r²SCAN gives Ti2TaC3 (Immm) a total magnetic moment per atom of 0.00 μB/atom.

HSE06+D3 predicts that Zr3Po3Cl14 (P2) has a theoretical energy gap of 1.81 eV.

r²SCAN predicts that Ba2Ti2SiO8 (Cm) has a total magnetic moment per atom of 0.00 μB/atom.

r²SCAN+rVV10 predicts that NaTl2F3 (R3m) has a total magnetic moment per atom of 0.00 μB/atom.

r²SCAN+rVV10 predicts that silver nitrate (R3m) has an average volume per atom of 11.8 Å^3/atom. In the lab, AgNO3 (Pbca) shows a volume of 12.97 Å³/atom (diffraction).

r²SCAN gives Y2Rh3Ga (R-3m) a theoretical energy gap of 0.00 eV.

r²SCAN+rVV10 gives CsPdCl3 (Pm-3m) (spin polarisation off) a mass density of 4.67 g/cc, an E_coh of 3.26 eV per atom and a total DOS at the Fermi energy of 0.239 per eV per atom.

r²SCAN gives ScFeP (Pnma) a mass density of 5.05 g/cc, an E_coh of 5.09 eV per atom and a total DOS at the Fermi energy of 0.193 per eV per atom.

rev-vdW-DF2 gives BaPdBr6 (P312) a mass density of 4.02 g/cc.

r²SCAN predicts that Ge2TeI2 (R-3m) has a DOS effective mass of electrons mde of 2.09 m0, an electron effective mass in the lightest direction of 0.43 m0, an electron effective mass in the heaviest direction of 3.23 m0, an energy of the next band above the CBM at the same k-point, relative to the CBM of 0.00 eV, a hole DOS mass of 0.39 m0 and a hole effective mass in the lightest direction of 0.28 m0.

r²SCAN+D4 gives lithium selenide (Pnma) a total magnetic moment per atom of 0.00 μB/atom.

r²SCAN+rVV10 gives Ba2AcN2Cl (Cm) (spin polarisation off) a theoretical energy gap of 0.86 eV.